Q: What does HSE give for normal spinel iron orthotitanate?
A: The volume per atom is 11.0 Å3/atom.
When it is measured, the volume is 11.14 Å³/atom (diffraction).